{"formula": "ZrC", "case": "thin (001)-oriented layer, thickness ≈ 9 Å, Ti substituted for the outermost Zr", "xc": "MS2", "calculated energy band gap [eV]": 0.00}
{"formula": "ordered Sc0.5Al0.5N", "sg": "C2/m", "case": "lead at the aluminum position (Pb_Al) (site 2 of 2), 1 in every 6 substituted", "xc": "GGA-PBE", "ΔE_sub [eV]": 6.15}
{"formula": "hexagonal Rb3Sb (0001) surface", "case": "5.6 Å thick film", "xc": "PW91", "remark": "doubtful: it includes the strain energy of another functional's geometry", "γ_surf [J/m²]": 0.23}
{"formula": "Cd4Zn2SeSTe4", "sg": "C2", "xc": "LDA", "cell volume per atom [A^3/atom]": 28.2}
{"formula": "ZrTaC2", "sg": "P4/mmm", "case": "(110) surface, 9.2 Å film", "xc": "MACE-MPA-0 (machine-learned potential)", "γ_surf [J/m²]": 1.94}
{"formula": "Sn2LaNaO6", "sg": "Amm2", "xc": "HSE06@PBE", "calculated energy band gap [eV]": 2.91}
{"formula": "BiSbSeTe2", "sg": "P1", "case": "neutral missing tellurium atom (v_Te) (next to 3 Bi and 3 Sb), supercell size: 30 atoms", "xc": "HSE06@PBE", "calculated maximum bandgap in the neighbourhood of the Fermi energy [eV]": 0.492, "calculated E_LUMO − E_HOMO [eV]": 0.492}
{"formula": "CoSbS", "sg": "P213", "experimental value": "CoSbS (Pbca): band gap = 0.69 eV (thermal gap from high-temperature resistivity, Arrhenius fit of resistivity)", "xc": "GGA-PBE", "calculated maximum bandgap in the neighbourhood of the Fermi energy [eV]": 0.520, "calculated E_LUMO − E_HOMO [eV]": 0.520}
{"formula": "IrTiZr2Hf4Si8", "sg": "Pm", "xc": "optB88-vdW", "density of electronic states g(E) within roughly 0.4 eV on either side of the Fermi level [states/eV per atom]": 0.410}
{"formula": "ordered PtGe0.5Si0.5", "sg": "P21/m", "xc": "RPBE", "remark": "doubtful: it includes the strain energy of another functional's geometry", "formation enthalpy [eV per atom]": -0.50}
{"formula": "ordered W0.75Mo0.25S2", "sg": "Pmm2", "experimental value": "W0.75Mo0.25S2 (alloy, P63/mmc): optical gap = 1.9 eV (1 layer, reflectance contrast at room temperature)", "xc": "LDA", "calculated maximum bandgap in the neighbourhood of the Fermi energy [eV]": 0.752, "calculated E_LUMO − E_HOMO [eV]": 0.752}
{"formula": "MnTaSi4 (100) surface", "sg": "C2/m", "case": "15.6 Å thick film", "xc": "GGA-PBE", "avg. NN distance rNN [Å]": 2.495, "height difference between the highest and lowest nuclei in the film [Å]": 14.18, "minimum interatomic distance [Å]": 2.391}
{"formula": "Nb2CN", "sg": "Pmm2", "case": "neutral carbon antisite on the nitrogen site (C_N), 32-atom supercell, elemental reference states", "xc": "r²SCAN", "formation energy E_f [eV]": 2.26}
{"formula": "ordered AlSb0.75P0.25", "sg": "P-43m", "case": "neutral antimony self-interstitial (Sb_i), supercell size: 32 atoms", "xc": "GGA-PBEsol", "remark": "doubtful", "total spin magnetic moment of the cell [Bohr magnetons]": 0.497, "highest spin moment of any atom [Bohr magnetons]": 0.085}
{"formula": "In2ScY3N6", "sg": "Pmmm", "case": "neutral missing nitrogen atom (v_N) (next to 4 In and 2 Y), 24-atom supercell, elemental reference states", "xc": "GGA-PBEsol", "formation energy E_f [eV]": 1.34}
{"formula": "Zr2Sn2S3Se5", "sg": "P1", "case": "As substituting for Se (site 4 of 5), 1 in 10", "xc": "r²SCAN", "remark": "doubtful: it includes the strain energy of another functional's geometry", "ΔE_sub [eV]": 1.81}
{"formula": "Si4Ge3C", "sg": "P-43m", "xc": "LDA", "density of electronic states g(E) within roughly 0.4 eV on either side of the Fermi level [states/eV per atom]": 0.079}
{"formula": "ordered Sc0.6Al0.4N", "sg": "C2/m", "xc": "GGA-PBE", "remark": "without LO-TO splitting", "top zone-centre optical mode [cm^-1]": 629}
{"formula": "Ta2Nb2CN3", "sg": "P3m1", "case": "(11-20) surface, 6.0 Å film", "xc": "GGA-PBE", "density of electronic states g(E) within roughly 0.2 eV on either side of the Fermi level [states/eV per atom]": 0.567}
{"formula": "Lu2S3 (0001) surface", "sg": "R-3c", "case": "6.0 Å thick film", "xc": "GGA-PBE", "remark": "doubtful: it includes the strain energy of another functional's geometry", "γ_surf [J/m²]": 0.94}
{"formula": "CuSnO2", "sg": "P4mm", "xc": "PBE+D3(BJ)", "cell volume per atom [A^3/atom]": 15.3}
{"formula": "ordered RuGe0.25Si0.75", "sg": "R3", "case": "manganese at the ruthenium position (Mn_Ru) (next to 1 Ge, 6 Ru and 6 Si), with 6.25% manganese", "xc": "GGA-PBE", "lattice parameter along the a axis [Å]": 6.713, "c-axis length [Å]": 8.328, "⟨d⟩ from the doped site to its 13 NNs [Å]": 2.699, "change in cell volume per atom [%]": -0.680}
{"formula": "W4Nb", "sg": "Fmmm", "xc": "GGA-PBEsol", "calculated energy band gap [eV]": 0.00}
{"formula": "Ga2AlIn2ScN6", "sg": "Cm", "xc": "GGA-PBE", "electron band mass [m_e]": 0.17}